At the r2SCAN meta-GGA level, La3Ni (space group Pnma, No. 62) shows an average volume per atom of 30.5 Å³ per atom.

According to r2SCAN meta-GGA, Sc2CoZn (space group P4/mmm) has an average volume per atom of 17.1 Å³ per atom.

At the r2SCAN meta-GGA level, La4O (space group P-43m, No. 215) (no spin) shows an average volume per atom of 35.3 Å³ per atom.

According to r2SCAN meta-GGA, NaZn4As3 (space group R-3m, No. 166) has an average volume per atom of 20.2 Å³ per atom. Experimentally, NaZn4As3 (R-3m) has a volume of 20.61 Å³/atom (200 K, diffraction).

At the r2SCAN meta-GGA level, MnNi4Al3 (space group R-3m, No. 166) shows an average volume per atom of 11.8 Å³ per atom.

At the r2SCAN meta-GGA level, iron monoboride (space group Cmcm, No. 63) shows an average volume per atom of 8.1 Å³ per atom. Measurements on FeB (Pnma) find a volume of 8.23 Å³/atom (300 K, diffraction).

At the r2SCAN meta-GGA level, HgBiAs (space group P3m1, No. 156) shows an average volume per atom of 29.2 Å³ per atom.

At the r2SCAN+rVV10 level, MgPbP2 (space group I-42d, No. 122) shows an average volume per atom of 26.2 Å³ per atom.

At the r2SCAN+U level, murdochite-type Ni6MnO8 shows an average volume per atom of 9.7 Å³ per atom. In experiments on it, the volume is 9.60 Å³/atom (diffraction).

At the r2SCAN meta-GGA level, MnSb2O6 (space group P-31m) shows an average volume per atom of 12.2 Å³ per atom. When it is measured, the volume is 12.16 Å³/atom (298 K, diffraction).

At the r2SCAN meta-GGA level, Cs2CaBr4 (space group I4/mmm, No. 139) shows an average volume per atom of 41.6 Å³ per atom.

At the r2SCAN+rVV10 level, ordered PbSe0.5S0.5 (space group R-3m, No. 166) shows an average volume per atom of 27.6 Å³ per atom.

At the r2SCAN meta-GGA level, KNd2NbO6 (space group C2/m) shows an average volume per atom of 15.1 Å³ per atom.

At the r2SCAN meta-GGA level, Hf3PtN (space group Cmcm, No. 63) shows an average volume per atom of 16.5 Å³ per atom.

At the r2SCAN meta-GGA level, K2Ga4O7 (space group P-31m, No. 162) shows an average volume per atom of 11.9 Å³ per atom.

At the HSE06 hybrid DFT level, ordered ZnSnAs0.5P1.5 (space group C2, No. 5) shows an average volume per atom of 23.4 Å³ per atom.

According to r2SCAN meta-GGA, ScAu2In (space group Fm-3m, No. 225) has an average volume per atom of 19.1 Å³ per atom. When ScAu2In (Fm-3m) is measured, the volume is 18.73 Å³/atom (diffraction).

According to r2SCAN meta-GGA, Ti32BN40 (space group P1, No. 1) (no spin) has an average volume per atom of 10.1 Å³ per atom.

According to r2SCAN+rVV10, Na2MgBr2Cl2 (space group Pbam) has an average volume per atom of 23.9 Å³ per atom.

At the r2SCAN+U level, CaLaCrVO6 (space group Pc, No. 7) shows an average volume per atom of 11.3 Å³ per atom.

At the r2SCAN meta-GGA level, Gd3Si2O8Br (space group Ima2, No. 46) shows an average volume per atom of 14.2 Å³ per atom.

According to r2SCAN meta-GGA, In28Ga3AsO48 (space group P-1) has an average volume per atom of 12.8 Å³ per atom.

At the r2SCAN+rVV10 level, MgScAlO4 (space group P21/m, No. 11) shows an average volume per atom of 10.7 Å³ per atom.

At the r2SCAN meta-GGA level, TiWB (space group Fmmm, No. 69) shows an average volume per atom of 12.2 Å³ per atom.